First-principles data

GGA-PBE run on intermetallic HgAg3 in Pm-3m, using the HgTi3 cell parameters finished: density of states within about 0.2 eV of the Fermi level = 0.256 states/eV per atom, mean Fermi velocity = 13.25 10⁵ m/s
GGA-PBEsol run on LiCoO2 (lithium cobalt oxide) in P4/mmm finished: density of states within about 0.2 eV of the Fermi level = 0.676 states/eV per atom, mean Fermi velocity = 3.142 10⁵ m/s, spin polarisation near the Fermi level = -55.69 %, largest spin moment on one atom = 1.761 μB, energy relative to the R-3m structure = 249.0 meV/atom
DFT-LDA run on ZrTi2Nb2N5 in Imm2 finished: density of states within about 0.2 eV of the Fermi level = 0.451 states/eV per atom
GGA-PBE run on PbGe (lead germanide) in P6_3mc, using the SnGe cell parameters finished: density of states within about 0.2 eV of the Fermi level = 0.121 states/eV per atom
TPSS run on In2AlAsSb2 in F222, under biaxial strain of +1.5% in the (001) plane finished: density of states within about 0.2 eV of the Fermi level = 0.420 states/eV per atom, energy relative to the unstrained cell = 3.124 meV/atom, mean in-plane stress, positive in tension = 1.514 GPa
DFT-LDA run on InVTe3 (indium vanadium telluride) in P3m1, under biaxial strain of -2% in the (0001) plane finished: density of states within about 0.2 eV of the Fermi level = 0.686 states/eV per atom, spin polarisation near the Fermi level = 90.10 %, largest spin moment on one atom = 2.434 μB
DFT-LDA run on intermetallic Fe6PtNi in P4/mmm finished: density of states within about 0.2 eV of the Fermi level = 1.250 states/eV per atom, spin polarisation near the Fermi level = -38.41 %, largest spin moment on one atom = 2.586 μB
GGA-PBEsol run on α-Sr2CrO4 in I4/mmm finished: density of states within about 0.2 eV of the Fermi level = 0.374 states/eV per atom, spin polarisation near the Fermi level = 90.18 %, largest spin moment on one atom = 1.764 μB
LAK run on MnFe3 in P4/mmm finished: density of states within about 0.2 eV of the Fermi level = 0.659 states/eV per atom, mean Fermi velocity = 4.002 10⁵ m/s, spin polarisation near the Fermi level = -64.06 %, largest spin moment on one atom = 3.236 μB
GGA-PBEsol run on intermetallic MnFeCoNi in Pmmm finished: density of states within about 0.2 eV of the Fermi level = 0.891 states/eV per atom, spin polarisation near the Fermi level = -61.35 %, largest spin moment on one atom = 3.168 μB
GGA-PBE run on Hf2TaNbC4 (hafnium tantalum niobium carbide) in C2/m, -1.5% equibiaxial strain in (001), other strain components zero finished: density of states within about 0.2 eV of the Fermi level = 0.288 states/eV per atom, energy relative to the unstrained cell = 12.24 meV/atom, mean in-plane stress, positive in tension = -11.39 GPa
DFT-LDA run on intermetallic MgZn in P-6m2 finished: density of states within about 0.2 eV of the Fermi level = 0.326 states/eV per atom, mean Fermi velocity = 11.15 10⁵ m/s
DFT-LDA run on intermetallic CoPt2Ni in Pmmm, under biaxial strain of +3% in the (100) plane finished: density of states within about 0.2 eV of the Fermi level = 1.268 states/eV per atom, mean Fermi velocity = 2.981 10⁵ m/s, spin polarisation near the Fermi level = -45.72 %, largest spin moment on one atom = 1.876 μB
SCAN run on HfMoN2 (hafnium molybdenum nitride) in P-6m2, using the HfZrN2 cell parameters finished: density of states within about 0.2 eV of the Fermi level = 0.641 states/eV per atom
DFT-LDA run on intermetallic MnFe in P4/mmm, under biaxial strain of -4.5% in the (100) plane (remark: doubtful) finished: density of states within about 0.2 eV of the Fermi level = 1.397 states/eV per atom, mean Fermi velocity = 3.543 10⁵ m/s, energy relative to the unstrained cell = 100.2 meV/atom, mean in-plane stress, positive in tension = -37.88 GPa
WC run on Ga2AlBN2As2 in P3m1 finished: density of states within about 0.2 eV of the Fermi level = 0.100 states/eV per atom
GGA-PBEsol run on intermetallic RuNiCuAl3 in Amm2 finished: density of states within about 0.2 eV of the Fermi level = 0.412 states/eV per atom
DFT-LDA run on Sr2RuSnO6 (strontium ruthenium tin oxide) in C2/m, under biaxial strain of -1% in the (100) plane finished: density of states within about 0.2 eV of the Fermi level = 0.488 states/eV per atom, spin polarisation near the Fermi level = -95.78 %, largest spin moment on one atom = 1.308 μB
PBE+rVV10L run on intermetallic Ru3Co in Imm2, uniaxial strain ε = +3% along [010] finished: density of states within about 0.2 eV of the Fermi level = 1.125 states/eV per atom, mean Fermi velocity = 3.812 10⁵ m/s, spin polarisation near the Fermi level = 3.72 %, largest spin moment on one atom = 0.683 μB
DFT-LDA run on Au2InSb in P21/m (remark: doubtful) finished: density of states within about 0.2 eV of the Fermi level = 0.485 states/eV per atom
PBEsol+D3(BJ) run on In2GaTe2Se in Immm finished: density of states within about 0.2 eV of the Fermi level = 0.365 states/eV per atom
GGA-PBE run on TiHfCN in R3m, +1% uniaxial strain along [11-20], other dimensions held finished: density of states within about 0.2 eV of the Fermi level = 0.315 states/eV per atom, mean Fermi velocity = 6.351 10⁵ m/s, energy relative to the unstrained cell = 1.618 meV/atom, uniaxial stress, positive in tension = 4.795 GPa
r²SCAN run on MoReSe4 (molybdenum rhenium selenide), atomically thin sheet, uniaxial ΔL/L_0 = -0.8% along the in-plane direction orthogonal to a shortest lattice vector finished: density of states within about 0.2 eV of the Fermi level = 0.458 states/eV per atom
PBE+D3(BJ) run on intermetallic NaGa4 in I4/mmm finished: density of states within about 0.2 eV of the Fermi level = 0.212 states/eV per atom
WC run on Sr2CoTeO6 in I4/m finished: density of states within about 0.2 eV of the Fermi level = 0.572 states/eV per atom, spin polarisation near the Fermi level = -99.74 %, largest spin moment on one atom = 2.512 μB [experiment: Sr2CoTeO6 (P21/c): ordered moment 2.15 μB (for Co, 2.9 K, neutron powder diffraction)]
rev-vdW-DF2 run on CuGeAl2Se5 in P3m1 finished: density of states within about 0.2 eV of the Fermi level = 0.387 states/eV per atom
RPBE run on Mn6AgZnN2 (manganese silver zinc nitride) in P4/mmm, uniaxial strain ε = +1% along [110] finished: density of states within about 0.2 eV of the Fermi level = 0.768 states/eV per atom, spin polarisation near the Fermi level = -9.02 %, largest spin moment on one atom = 3.049 μB
GGA-PBE run on Pt3Al3BC in Amm2 (remark: doubtful) finished: density of states within about 0.2 eV of the Fermi level = 0.294 states/eV per atom
GGA-PBE run on Sn3Si3C2 in P3m1 finished: density of states within about 0.2 eV of the Fermi level = 0.371 states/eV per atom
LAK run on HfZr2N3 (hafnium zirconium nitride) in P-3m1 finished: density of states within about 0.2 eV of the Fermi level = 0.314 states/eV per atom
GGA-PBE run on NaAlSi in P4/nmm, -1% biaxial strain in the (110) plane finished: density of states within about 0.2 eV of the Fermi level = 0.136 states/eV per atom, energy relative to the unstrained cell = 1.122 meV/atom, mean in-plane stress, positive in tension = -0.730 GPa
DFT-LDA run on SbFeO3 in R3m, uniaxial strain ε = +4.5% along [1-100] finished: density of states within about 0.2 eV of the Fermi level = 0.675 states/eV per atom, spin polarisation near the Fermi level = -68.75 %, largest spin moment on one atom = 2.179 μB, energy relative to the unstrained cell = 10.66 meV/atom, uniaxial stress, positive in tension = 6.782 GPa